Calculated properties

Crystal  Symmetry  Case  Functional  Remark  Result  lab value
trigonal GdCe2O3  P-3m1  -  SevenNet-0 (machine-learned potential)  -  modulus of rigidity (Hill average) 59.12 GPa; Young's modulus (Voigt–Reuss–Hill average) 158.6 GPa; single-crystal elastic constant C11 238.1 GPa; single-crystal elastic constant C12 122.0 GPa; single-crystal elastic constant C13 137.9 GPa; single-crystal elastic constant C33 224.9 GPa  -
tetragonal AlIn2P3  I-4m2  on the lattice of In2AlAs3  MACE-MPA-0 (machine-learned potential)  -  modulus of rigidity (Hill average) 31.10 GPa; Young's modulus (Voigt–Reuss–Hill average) 76.16 GPa; single-crystal elastic constant C11 94.28 GPa; single-crystal elastic constant C12 12.39 GPa; single-crystal elastic constant C13 31.83 GPa; single-crystal elastic constant C33 73.95 GPa  -
InAlN2  R-3m  on the lattice of ScAlN2  PET-OMat-S (machine-learned potential)  -  modulus of rigidity (Hill average) 153.2 GPa; Young's modulus (Voigt–Reuss–Hill average) 386.6 GPa; single-crystal elastic constant C11 473.9 GPa; single-crystal elastic constant C12 188.1 GPa; single-crystal elastic constant C13 132.6 GPa; single-crystal elastic constant C33 584.7 GPa  -
B20 RuSi  -  -  LDA  -  modulus of rigidity (Hill average) 111.5 GPa; Young's modulus (Voigt–Reuss–Hill average) 289.2 GPa; single-crystal elastic constant C11 334.8 GPa; single-crystal elastic constant C12 188.9 GPa; single-crystal elastic constant C44 148.2 GPa  -
Si4C3Ge  P-4m2  -  PET-OMat-S (machine-learned potential)  -  modulus of rigidity (Hill average) 80.88 GPa; Young's modulus (Voigt–Reuss–Hill average) 206.1 GPa; single-crystal elastic constant C11 257.7 GPa; single-crystal elastic constant C12 61.14 GPa; single-crystal elastic constant C13 121.1 GPa; single-crystal elastic constant C33 258.4 GPa  -
rhombohedral InMnO3  R3m  -  CHGNet 0.3.0 (machine-learned potential)  not the ground state  modulus of rigidity (Hill average) 44.68 GPa; Young's modulus (Voigt–Reuss–Hill average) 120.9 GPa; single-crystal elastic constant C11 196.4 GPa; single-crystal elastic constant C12 128.1 GPa; single-crystal elastic constant C13 96.14 GPa; single-crystal elastic constant C33 199.0 GPa  -
C  P43212  -  PET-OMat-S (machine-learned potential)  -  modulus of rigidity (Hill average) 511.1 GPa; Young's modulus (Voigt–Reuss–Hill average) 1076 GPa; structural energy difference relative to the R-3 form 74.15 meV per atom; Poisson's ratio from the Hill-averaged bulk and shear moduli 0.053; empirically predicted hardness HV 77.18 GPa; aggregate compressional wave velocity VP 17.54 km/s  C (cubic, Fd-3m): Poisson's ratio 0.0704 (298 K, quasi-isotropic), longitudinal speed of sound 18.2 km/s; C (diamond, Fd-3m): shear modulus 535 GPa (isotropic average), Young's modulus 1200 GPa (natural diamond); C (phase not stated): Vickers hardness 8000 kgf/mm²
trigonal MgB2F8  P-3m1  -  SevenNet-0+D3(BJ) (machine-learned potential)  -  modulus of rigidity (Hill average) 19.91 GPa; Young's modulus (Voigt–Reuss–Hill average) 48.01 GPa; single-crystal elastic constant C11 93.17 GPa; single-crystal elastic constant C12 30.47 GPa; single-crystal elastic constant C13 18.00 GPa; single-crystal elastic constant C33 16.97 GPa  -
orthorhombic InSc4N5  Immm  -  SevenNet-0 (machine-learned potential)  -  modulus of rigidity (Hill average) 97.33 GPa; Young's modulus (Voigt–Reuss–Hill average) 249.2 GPa; Poisson's ratio from the Hill-averaged bulk and shear moduli 0.280; aggregate compressional wave velocity VP 7.868 km/s; isotropic aggregate VS 4.347 km/s; ΘD (elastic) 634.2 K  -
tetragonal InBa2SbO6  P4/mmm  -  PET-MAD-S 1.6 (machine-learned potential)  -  modulus of rigidity (Hill average) 80.87 GPa; Young's modulus (Voigt–Reuss–Hill average) 201.6 GPa; single-crystal elastic constant C11 274.9 GPa; single-crystal elastic constant C12 77.24 GPa; single-crystal elastic constant C13 70.45 GPa; single-crystal elastic constant C33 215.3 GPa  -
Ge-III  -  -  Tersoff (force field)  -  modulus of rigidity (Hill average) 22.03 GPa; Young's modulus (Voigt–Reuss–Hill average) 54.13 GPa; relative energy (diamond lattice taken as zero) 484.7 meV per atom; Poisson's ratio from the Hill-averaged bulk and shear moduli 0.229; empirically predicted hardness HV 3.326 GPa; aggregate compressional wave velocity VP 3.363 km/s  Ge (Fd-3m): shear modulus 55.3 GPa, Young's modulus 128 GPa, Poisson's ratio 0.28, Knoop hardness 7.65 GPa, longitudinal speed of sound 5.41 km/s
hexagonal WZrS4  P-6m2  -  GFN1-xTB (tight binding)  doubtful: it relaxed to a cell whose proportions differ from the given one's by over 8%  modulus of rigidity (Hill average) 24.33 GPa; Young's modulus (Voigt–Reuss–Hill average) 64.08 GPa; single-crystal elastic constant C11 148.6 GPa; single-crystal elastic constant C12 57.84 GPa; single-crystal elastic constant C13 18.47 GPa  -
orthorhombic PtCoRuSi6  Cmcm  -  MACE-MPA-0 (machine-learned potential)  -  modulus of rigidity (Hill average) 23.03 GPa; Young's modulus (Voigt–Reuss–Hill average) 65.69 GPa; maximum zone-centre vibrational frequency of the computational cell 360.3 cm-1; relative energy vs. I4mm ordering -4.203 meV per atom  -
tetragonal Pd2PtFe9  P4/mmm  -  EAM (force field)  -  modulus of rigidity (Hill average) 42.54 GPa; Young's modulus (Voigt–Reuss–Hill average) 116.3 GPa; single-crystal elastic constant C11 171.5 GPa; single-crystal elastic constant C12 131.4 GPa; single-crystal elastic constant C13 136.7 GPa; single-crystal elastic constant C33 159.1 GPa  -
tetragonal NbP  I41md  -  SevenNet-0 (machine-learned potential)  -  modulus of rigidity (Hill average) 68.67 GPa; Young's modulus (Voigt–Reuss–Hill average) 182.7 GPa; single-crystal elastic constant C11 290.6 GPa; single-crystal elastic constant C12 158.6 GPa; single-crystal elastic constant C13 127.0 GPa; single-crystal elastic constant C33 229.3 GPa  C11 350 GPa (tetragonal non-centrosymmetric, single crystal, 77 K, ultrasound pulse-echo), C33 280 GPa (tetragonal, 1.8 K, ultrasound pulse-echo with density)
rhombohedral ZnHgSTe  R3m  -  PET-MAD-S 1.6 (machine-learned potential)  -  modulus of rigidity (Hill average) 19.26 GPa; Young's modulus (Voigt–Reuss–Hill average) 51.24 GPa; single-crystal elastic constant C11 81.89 GPa; single-crystal elastic constant C12 36.78 GPa; single-crystal elastic constant C13 30.73 GPa; single-crystal elastic constant C33 93.04 GPa  -
cubic AgFe3  Pm-3m  -  EAM (force field)  -  modulus of rigidity (Hill average) 42.30 GPa; Young's modulus (Voigt–Reuss–Hill average) 112.8 GPa; single-crystal elastic constant C11 144.1 GPa; single-crystal elastic constant C12 96.62 GPa; single-crystal elastic constant C44 62.26 GPa; Poisson's ratio from the Hill-averaged bulk and shear moduli 0.333  -
orthorhombic NbTaP2  Imm2  -  SevenNet-0+D3(BJ) (machine-learned potential)  -  modulus of rigidity (Hill average) 79.29 GPa; Young's modulus (Voigt–Reuss–Hill average) 211.6 GPa; Poisson's ratio from the Hill-averaged bulk and shear moduli 0.335; aggregate compressional wave velocity VP 5.969 km/s; isotropic aggregate VS 2.976 km/s; ΘD (elastic) 398.1 K  -
antiperovskite AuRb3O  -  -  SCAN  -  modulus of rigidity (Hill average) 10.57 GPa; Young's modulus (Voigt–Reuss–Hill average) 26.76 GPa; single-crystal elastic constant C11 43.01 GPa; single-crystal elastic constant C12 7.01 GPa; single-crystal elastic constant C44 7.29 GPa  -
tetragonal NbZrSrKO6  P4/nmm  -  MACE-MPA-0 (machine-learned potential)  -  modulus of rigidity (Hill average) 78.81 GPa; Young's modulus (Voigt–Reuss–Hill average) 201.8 GPa; maximum zone-centre vibrational frequency of the computational cell 834.1 cm-1; relative energy vs. F-43m ordering 22.89 meV per atom; Poisson's ratio from the Hill-averaged bulk and shear moduli 0.281; aggregate compressional wave velocity VP 7.353 km/s  -
tetragonal HfSmSi  I4/mmm  -  MACE-MPA-0 (machine-learned potential)  -  modulus of rigidity (Hill average) 39.55 GPa; Young's modulus (Voigt–Reuss–Hill average) 101.0 GPa; single-crystal elastic constant C11 110.6 GPa; single-crystal elastic constant C12 68.81 GPa; single-crystal elastic constant C13 46.96 GPa; single-crystal elastic constant C33 132.7 GPa  -
2H-AlP  -  -  RPBE+D3  -  modulus of rigidity (Hill average) 45.98 GPa; Young's modulus (Voigt–Reuss–Hill average) 117.1 GPa; single-crystal elastic constant C11 153.1 GPa; single-crystal elastic constant C12 59.38 GPa; single-crystal elastic constant C13 42.36 GPa  -
rhombohedral AlScN2  R-3m  -  PBEsol  -  modulus of rigidity (Hill average) 160.1 GPa; Young's modulus (Voigt–Reuss–Hill average) 390.9 GPa; single-crystal elastic constant C11 474.6 GPa; single-crystal elastic constant C12 127.6 GPa; single-crystal elastic constant C13 95.21 GPa  -
Fe3Rh  R-3m  -  MACE-MPA-0 (machine-learned potential)  -  modulus of rigidity (Hill average) 72.41 GPa; Young's modulus (Voigt–Reuss–Hill average) 193.1 GPa; single-crystal elastic constant C11 327.3 GPa; single-crystal elastic constant C12 152.5 GPa; single-crystal elastic constant C13 110.3 GPa; single-crystal elastic constant C33 340.1 GPa  -